Calculated properties

NiVSe2 in P2/c, monoclinic / DFT-r2SCAN / maximum local magnetic moment: 2.24 Bohr magnetons / saturation magnetisation μ_0M_s: 0.00 T
KNi2As2 in P-3m1, trigonal / DFT-r2SCAN / volume per atom: 20 Å3/atom
CuAl2-type FeSn2 / DFT-PBE / magnetic moment: 0.0 Bohr magnetons per atom
Mn2O(PO4) in I4_1/amd, tetragonal / DFT-PBE / formation energy: -1.8 eV/atom
LaIrGa2 in Cmcm, orthorhombic / DFT-r2SCAN / volume per atom: 20 Å3/atom
SnRe2O6 in C2/m / DFT-r2SCAN / formation energy: -1.7 eV/atom
Tl3Ge2F11 in Immm / DFT-HSE06 / calculated E_g (direct): 6.26 eV
EuOCl in P4/nmm, tetragonal / r²SCAN+rVV10 / calculated VBM–CBM gap: 0.0 eV
MgNi7H4 in I4/mmm, tetragonal / DFT-PBE / formation energy: -0.1 eV/atom
vacancy-ordered double perovskite Rb2TiCl6 in Fm-3m, cubic / HSEsol / calculated E_g (direct): 3.54 eV / crystallographic density D_x: 2.93 g/cm³ / energy relative to the most stable decomposition products: -108 meV atom⁻¹; vs expt.: density = 2.92 g/cm³ (298 K)
RbBa2ThAs3 in Cc, monoclinic / r²SCAN+rVV10 / volume per atom: 32 Å3/atom
CdGaCrF5 in Pmmm / r²SCAN+U / magnetic moment: 0.0 Bohr magnetons per atom
SrCeN2 in I41/amd / DFT-r2SCAN / crystallographic density D_x: 6.15 g/cm³ / energy relative to the most stable decomposition products: 41 meV atom⁻¹ / cohesion energy: 5.19 eV/atom
BeCO3 in P4122 / DFT-r2SCAN / volume per atom: 10 Å3/atom
Ba2CuSi2O7 in P-421m / DFT-r2SCAN / volume per atom: 15 Å3/atom; vs expt.: volume = 15.19 Å³/atom (diffraction)
RbNiCl3 in P6_3/mmc, hexagonal / r²SCAN+rVV10 / formation energy: -1.6 eV/atom
Sr8Fe2As2Se7 in C2/m / r²SCAN+rVV10 / volume per atom: 28 Å3/atom
LuPdZn in P-62m / DFT-PBE / formation energy: -0.7 eV/atom
RbCu3O4 in P4/mmm / DFT-r2SCAN / maximum local magnetic moment: 0.53 Bohr magnetons / saturation magnetisation μ_0M_s: 0.00 T / energy by which FM order is favored over the best competing order: -98 meV per magnetic atom
AlTi3N5 in Cm, monoclinic / DFT-r2SCAN / formation energy: -1.6 eV/atom
LiBe6H13 in P2_1, monoclinic / DFT-r2SCAN / calculated E_g (direct): 4.50 eV
La4Pt5Bi in P4/m, tetragonal, NSP calculation / DFT-PBE / formation energy: -1.1 eV/atom
Ta3Re2S in P4/nmm, tetragonal / r²SCAN+rVV10 / magnetic moment: 0.0 Bohr magnetons per atom
Mn2FeO6 in P4_2/mnm, tetragonal / r²SCAN+U (remark: the magnetic order is undecided) / maximum local magnetic moment: 3.37 Bohr magnetons / saturation magnetisation μ_0M_s: 0.27 T / energy by which FM order is favored over the best competing order: -8 meV per magnetic atom